Calculated properties

Q: What does HSE06 give for AsSiW6 (space group Pm-3, No. 200)?
A: The calculated band gap is 0.00 eV.

Task: estimate the PBEsol result for barium calcium tungstate (space group C2/m, No. 12).
Answer: calculated band gap 2.93 eV
Experiment gives Ba2CaWO6 (I4/m) a band gap of 3.6 eV (powder, diffuse reflectance).

Q: What does HSE06 give for Al2As7B3Ga2 (space group I-4m2, No. 119)?
A: The calculated band gap is 1.35 eV.

Task: estimate the PBEsol result for iron germanium sulfide (space group I-42m, No. 121).
Answer: calculated band gap 0.00 eV
When Fe2GeS4 (Pnma) is measured, the band gap is 1.36 eV (direct).

Q: What does HSE06+D3 give for nitrogen (space group Immm, No. 71)?
A: The calculated band gap is 9.56 eV.
Experimentally, N2 (Pa-3) has an optical gap of 8.5 eV (film, 6 K, VUV absorption).

Task: estimate the r2SCAN result for ScMnAsO (space group P4/nmm).
Answer: calculated band gap 0.00 eV

Task: estimate the rVV10 result for Mg2O2PbS2Sr (space group P3m1, No. 156).
Answer: calculated band gap 2.49 eV

Q: What does HSE06 give for InAl3P2SbAs (space group Cm)?
A: The calculated band gap is 1.19 eV.

Task: estimate the rVV10 result for Br6Cu2Te (space group R-3, No. 148).
Answer: calculated band gap 1.04 eV

Task: estimate the HISS result for CaIn4Zn2 (space group I4/mmm).
Answer: calculated band gap 0.00 eV

Task: estimate the CAM-B3LYP result for MgZn2O3 (space group P3m1).
Answer: calculated band gap 6.13 eV
In experiments on MgZn2O3 (alloy, P63mc), the band gap is 3.99 eV (film, optical transmission).

Q: What does r2SCAN give for EuGe3Ni (space group I4mm, No. 107)?
A: The calculated band gap is 0.00 eV.
Experimentally, it has a band gap of 0 eV (metallic, no gap).